Computed values

| Formula | Symmetry | Functional | Result | expt. |
|---|---|---|---|---|
| FeNi2LiO4 | I4/mmm, #139 | harmonic phonons (r²SCAN+U, with PBE+U's Born charges) | lowest optical phonon at Γ (negative if imaginary) by r2SCAN+U 167 cm⁻¹; highest phonon at Γ without the LO shift by r2SCAN+U 512 cm⁻¹; lowest phonon among the waves that double the cell (negative if imaginary) by r2SCAN+U 130 cm⁻¹; most imaginary phonon (negative, or 0 if there is none) by r2SCAN+U 0 cm⁻¹; top of the phonon spectrum by r2SCAN+U 613 cm⁻¹; mean phonon frequency by r2SCAN+U 344 cm⁻¹ | - |
| goethite (FeO(OH)) | Pnma | harmonic phonons (r²SCAN+U, with PBEsol+U's Born charges) | lowest optical phonon at Γ (negative if imaginary) by r2SCAN+U 94 cm⁻¹; highest phonon at Γ without the LO shift by r2SCAN+U 3349 cm⁻¹; lowest phonon among the waves that double the cell (negative if imaginary) by r2SCAN+U 62 cm⁻¹; most imaginary phonon (negative, or 0 if there is none) by r2SCAN+U 0 cm⁻¹; top of the phonon spectrum by r2SCAN+U 3437 cm⁻¹; mean phonon frequency by r2SCAN+U 699 cm⁻¹ | highest zone-centre phonon = 3130 cm⁻¹ (powder, infrared) |
| Li3VF6 | Pna21 | harmonic phonons (r²SCAN+U, with PBEsol+U's Born charges) | lowest optical phonon at Γ (negative if imaginary) by r2SCAN+U 74 cm⁻¹; highest phonon at Γ without the LO shift by r2SCAN+U 626 cm⁻¹; lowest phonon among the waves that double the cell (negative if imaginary) by r2SCAN+U 47 cm⁻¹; most imaginary phonon (negative, or 0 if there is none) by r2SCAN+U 0 cm⁻¹; top of the phonon spectrum by r2SCAN+U 661 cm⁻¹; mean phonon frequency by r2SCAN+U 312 cm⁻¹ | - |
| NiLiO2 | P2_1/c, #14 | r²SCAN+U, harmonic | lowest optical phonon at Γ (negative if imaginary) by r2SCAN+U 169 cm⁻¹; highest phonon at Γ without the LO shift by r2SCAN+U 580 cm⁻¹; lowest phonon among the waves that double the cell (negative if imaginary) by r2SCAN+U 116 cm⁻¹; most imaginary phonon (negative, or 0 if there is none) by r2SCAN+U 0 cm⁻¹; top of the phonon spectrum by r2SCAN+U 610 cm⁻¹; mean phonon frequency by r2SCAN+U 379 cm⁻¹ | NiLiO2 (R-3m): highest zone-centre phonon = 545 cm⁻¹ (powder, Raman scattering) |
| VLi2O3 | C2/m, #12 | harmonic phonons (r²SCAN+U, with PBEsol+U's Born charges) | lowest optical phonon at Γ (negative if imaginary) by r2SCAN+U 137 cm⁻¹; highest phonon at Γ without the LO shift by r2SCAN+U 838 cm⁻¹; lowest phonon among the waves that double the cell (negative if imaginary) by r2SCAN+U 77 cm⁻¹; most imaginary phonon (negative, or 0 if there is none) by r2SCAN+U 0 cm⁻¹; top of the phonon spectrum by r2SCAN+U 907 cm⁻¹; mean phonon frequency by r2SCAN+U 398 cm⁻¹ | - |
| MnNiO2 | R-3m, #166 | harmonic phonons (r²SCAN+U, with PBE+U's Born charges) | lowest optical phonon at Γ (negative if imaginary) by r2SCAN+U 165 cm⁻¹; highest phonon at Γ without the LO shift by r2SCAN+U 515 cm⁻¹; lowest phonon among the waves that double the cell (negative if imaginary) by r2SCAN+U 114 cm⁻¹; most imaginary phonon (negative, or 0 if there is none) by r2SCAN+U 0 cm⁻¹; top of the phonon spectrum by r2SCAN+U 560 cm⁻¹; mean phonon frequency by r2SCAN+U 297 cm⁻¹ | - |
| CoLi3F5 | P2_1, #4 | harmonic phonons (r²SCAN+U, with PBEsol+U's Born charges) | lowest optical phonon at Γ (negative if imaginary) by r2SCAN+U 61 cm⁻¹; highest phonon at Γ without the LO shift by r2SCAN+U 564 cm⁻¹; lowest phonon among the waves that double the cell (negative if imaginary) by r2SCAN+U 37 cm⁻¹; most imaginary phonon (negative, or 0 if there is none) by r2SCAN+U 0 cm⁻¹; top of the phonon spectrum by r2SCAN+U 621 cm⁻¹; mean phonon frequency by r2SCAN+U 301 cm⁻¹ | - |
| Na2LiFeF6 | Fm-3m | harmonic phonons (r²SCAN+U, with PBE+U's Born charges) | lowest optical phonon at Γ (negative if imaginary) by r2SCAN+U -129 cm⁻¹; highest phonon at Γ without the LO shift by r2SCAN+U 587 cm⁻¹; lowest phonon among the waves that double the cell (negative if imaginary) by r2SCAN+U -129 cm⁻¹; most imaginary phonon (negative, or 0 if there is none) by r2SCAN+U -129 cm⁻¹; top of the phonon spectrum by r2SCAN+U 619 cm⁻¹ | - |